First-principles data

- SrOBr (C2/m), external pressure of 3 GPa: r²SCAN+D3(BJ) (remark: without LO-TO splitting) ω_max(Γ) 827 cm^-1
- PtCu3 (Cmmm): EAM (force field) (remark: doubtful: it relaxed to a cell whose proportions differ from the given one's by over 8%; without LO-TO splitting) ω_max(Γ) 278 cm^-1
- AlB3P2Sb2 (Cmm2), external pressure of 6 GPa: GGA-PBEsol (remark: without LO-TO splitting) ω_max(Γ) 656 cm^-1
- cubic diamond (carbon), under +2.25% shear between [001] and [110]: GGA-PBEsol (remark: without LO-TO splitting) ω_max(Γ) 1335 cm^-1 [experiment: unstrained C (diamond, Fd-3m): highest zone-centre phonon = 1332 cm⁻¹ (single crystal, Raman)]
- Pd5Pb (R32): GGA-PBEsol (remark: without LO-TO splitting) ω_max(Γ) 197 cm^-1
- NiGa2S4 (I-4): GGA-PBEsol (remark: without LO-TO splitting) ω_max(Γ) 348 cm^-1 [experiment: NiGa2S4 (trigonal layered, P-3m1): highest zone-centre phonon = 450 cm⁻¹ (single crystal, Raman scattering)]
- Nb2W5 (R-3m): HSE (remark: doubtful: differences from other cells or methods may come from unequal k-meshes, smearings or other settings; without LO-TO splitting) ω_max(Γ) 250 cm^-1
- TiNi2P2 (P-3m1): MACE-MPA-0 (machine-learned potential) (remark: without LO-TO splitting) ω_max(Γ) 342 cm^-1
- Zn6Se5O (Pm): r²SCAN (remark: without LO-TO splitting) ω_max(Γ) 449 cm^-1
- ScBiO4 (C2/c), with the lattice vectors of YBiO4: PET-OMat-S (machine-learned potential) (remark: without LO-TO splitting) ω_max(Γ) 549 cm^-1
- In3Al3NP5 (P3m1): r²SCAN (remark: without LO-TO splitting) ω_max(Γ) 524 cm^-1
- TiSn (P63/mmc): rVV10 (remark: without LO-TO splitting) ω_max(Γ) 247 cm^-1
- CsRb2Ir3S6 (Cm), -1% biaxial strain in the (001) plane: PET-MAD-S 1.6+D3(BJ) (machine-learned potential) (remark: without LO-TO splitting) ω_max(Γ) 351 cm^-1
- Ga7As4Sb3 (R3m), external pressure of 4 GPa: r²SCAN (remark: without LO-TO splitting) ω_max(Γ) 281 cm^-1
- InGa2AlSb2As2 (Cm), -3% strain along the [001] axis, no transverse cell relaxation: SevenNet-0 (machine-learned potential) (remark: without LO-TO splitting) ω_max(Γ) 311 cm^-1
- MgCdZn2S4 (I-42m): PET-OMAD-S+D3(BJ) (machine-learned potential) (remark: without LO-TO splitting) ω_max(Γ) 390 cm^-1
- LaAu2Si2 (I4/mmm): r²SCAN (remark: without LO-TO splitting) ω_max(Γ) 416 cm^-1
- ScInGaAl (Pmmm): PET-MAD-S 1.6 (machine-learned potential) (remark: without LO-TO splitting) ω_max(Γ) 284 cm^-1
- Zr4W (I4/m): PET-OMat-S (machine-learned potential) (remark: without LO-TO splitting) ω_max(Γ) 179 cm^-1
- Mo5CuAl2 (P-4m2): EAM (force field) (remark: without LO-TO splitting) ω_max(Γ) 315 cm^-1
- Tl2PbCl6 (P-3m1): HSE (remark: without LO-TO splitting) ω_max(Γ) 280 cm^-1
- Al2PAs (P3m1), +2.4% biaxial strain in the (0001) plane, other dimensions held: GGA-PBEsol (remark: without LO-TO splitting) ω_max(Γ) 395 cm^-1
- HgZnSeTe (I212121), at 8 GPa: GGA-PBEsol (remark: without LO-TO splitting) ω_max(Γ) 266 cm^-1
- TiZnIn2 (P4/mmm), with the lattice vectors of ScZnIn2: HSE (remark: doubtful: differences from other cells or methods may come from unequal k-meshes, smearings or other settings; without LO-TO splitting) ω_max(Γ) 190 cm^-1